First-principles data

Crystal & Symmetry & System & observed & Theory & Remark & Atomic volume [Å³ per atom] \\
\hline
NbV2SiC4 & No. 156 & - & - & mBEEF & - & 11.7 \\
YSeF & P4/nmm & - & YSeF (Pnma): volume = 21.28 Å³/atom (diffraction) & DFT-LDA & - & 16.6 \\
Sc2Zr2Cd & No. 139 & - & - & rev-vdW-DF2 & - & 22.3 \\
NiPt5Cu4Ga2 & No. 12 & under an applied pressure of 8 GPa & - & SOGGA & - & 12.7 \\
TiIr4Al5 & No. 123 & - & - & OFR2 & - & 13.9 \\
HfNb & No. 227 & - & - & r2SCAN meta-GGA & - & 19.9 \\
HfZnIn2 & No. 12 & - & - & r2SCAN meta-GGA & - & 19.7 \\
AuAgCl6 & No. 148 & (0001)-plane biaxial strain: -1.5% & - & r2SCAN+D3(BJ)-ATM & - & 23.2 \\
Ba2LaRuO6 & No. 148 & +1% [11-20] uniaxial strain & unstrained Ba2LaRuO6 (P-1): volume = 15.59 Å³/atom (diffraction) & DFT (PBEsol) & not the ground state & 15.3 \\
In2SnS & No. 122 & - & - & OFR2 & - & 30.5 \\
InGaSSe & No. 8 & (001)-plane biaxial strain: -2.25% & - & DFT-LDA & doubtful: it relaxed to a cell whose proportions differ from the given one's by over 8% & 22.1 \\
CsLiNiF6 & P312 & - & - & DFT (PBEsol) & - & 16.2 \\
GaSc2Au & No. 225 & - & - & HSE06 hybrid DFT & - & 19.4 \\
Rb2KTlI4 & No. 10 & -2.4% [100] uniaxial strain & - & DFT (PBEsol) & - & 44.8 \\
Pd4AuSn & No. 12 & +0.75% [001] uniaxial strain & - & r2SCAN meta-GGA & - & 16.1 \\
Cd2HgZnSTe3 & Amm2 & - & - & HSE06 hybrid DFT & - & 31.1 \\
Al3PSb2 & No. 119 & (001)-plane biaxial strain: -4.5% & - & DFT (PBEsol) & - & 24.7 \\
C7Si & No. 160 & - & - & DFT-LDA & - & 6.6 \\
AgBTe2 & C2/m & - & - & PET-MAD-S 1.6 (machine-learned potential) & - & 25.2 \\
Hf2S & No. 164 & - & - & r2SCAN meta-GGA & - & 19.3 \\
LiBaOH & No. 129 & - & - & r2SCAN+D4 & - & 14.5 \\
CsBiSeTe & No. 160 & - & - & DFT-LDA & - & 34.9 \\
Ga5AlP4As2 & No. 156 & -2% [11-20] uniaxial strain & - & DFT (PBEsol) & - & 21.0 \\
Ag4Al & No. 87 & - & - & PET-OMAD-S (machine-learned potential) & - & 16.2 \\